* CoNi3Ge2Si2 (Pm, monoclinic): DFT (PBE) average volume per atom 12.9 Å^3/atom
* TiNiGe2 (Pmn21, orthorhombic): r2SCAN meta-GGA average volume per atom 14.7 Å^3/atom
* Ti2TaVO8 (Pmm2, orthorhombic): DFT (PBEsol) average volume per atom 17.1 Å^3/atom
* InGa2AlS6 (R3): DFT (PBEsol) average volume per atom 18.6 Å^3/atom
* yttrium oxybromide (P4/nmm, tetragonal): DFT (PBE) average volume per atom 22.9 Å^3/atom
* GaAlO3 (R32, rhombohedral): MACE-MPA-0 (machine-learned potential) average volume per atom 9.3 Å^3/atom
* wurtzite cadmium telluride: DFT (PBEsol) average volume per atom 34.2 Å^3/atom [measured: CdTe (F-43m): volume 34.01 Å³/atom (diffraction)]
* Ag3W (Fm-3m, cubic): revPBE average volume per atom 17.4 Å^3/atom
* Sn3HfO8 (Pmmm, orthorhombic): DFT (PBEsol) average volume per atom 12.2 Å^3/atom
* W3MoSi8 (Cmmm, orthorhombic): DFT (PBEsol) average volume per atom 13.4 Å^3/atom
* Ac (Fm-3m): PET-MAD-S 1.6 (machine-learned potential) average volume per atom 45.5 Å^3/atom
* chalcopyrite silver thiogallate (I-42d, tetragonal): DFT-LDA average volume per atom 20.3 Å^3/atom [measured: volume 21.30 Å³/atom (diffraction)]